Simulation summary

Calculations on Cu2Sn2Y (space group P4/nmm, #129) (+2% biaxial strain in (001), no Poisson relaxation) with DFT (PBEsol) yield a theoretical energy gap of 0.00 eV.
With DFT (PBEsol), we obtain for CdMg2S2Te (space group Cmc21, #36) (+3% (001) biaxial strain) a strain-induced change in total energy of 10.76 meV per atom and a half-trace of the in-plane stress tensor (compression negative) of 2.175 GPa.
With r2SCAN meta-GGA, we obtain for a freestanding sheet of PtReSe2Te2 a density of electronic states g(E) within roughly 0.2 eV on either side of the Fermi level of 0.449 states/eV per atom.
In experiments on Fe3Si (Fm-3m), the volume is 11.24 Å³/atom (diffraction). With DFT (PBEsol), we obtain for Fe3Si (space group Fm-3m, #225) an average volume per atom of 10.6 Å³ per atom.
With PET-OMAD-S (machine-learned potential), we obtain for CaCdCl6In2 (space group R3, #146) a polycrystalline shear modulus in the Voigt-Reuss-Hill approximation of 7.47 GPa, a Young's modulus E in the Hill approximation of 20.46 GPa, a C11 of 43.44 GPa, a C12 of 31.82 GPa, a C13 of 19.77 GPa and a C33 of 25.15 GPa.
Calculations on As2BaCrCu (space group I-4m2, #119) (moments aligned ↑↑↓) with r2SCAN meta-GGA yield a net magnetic moment μ of 0.19 μ_B/atom.
With GW (G0W0@r2SCAN), we obtain for Al2BaO6Zr (space group R32, #155) (using the BaAl2TiO6 cell parameters) a theoretical minimum direct energy gap of 4.838 eV.
Calculations on MgPt4Sn2Sr (space group R-3m, #166) (+1.5% [0001] uniaxial strain, lateral dimensions fixed) with r2SCAN meta-GGA yield a density of electronic states g(E) within roughly 0.2 eV on either side of the Fermi level of 0.331 states/eV per atom, a strain-induced change in total energy of 1.394 meV per atom and a σ (uniaxial, tension positive) of 1.484 GPa.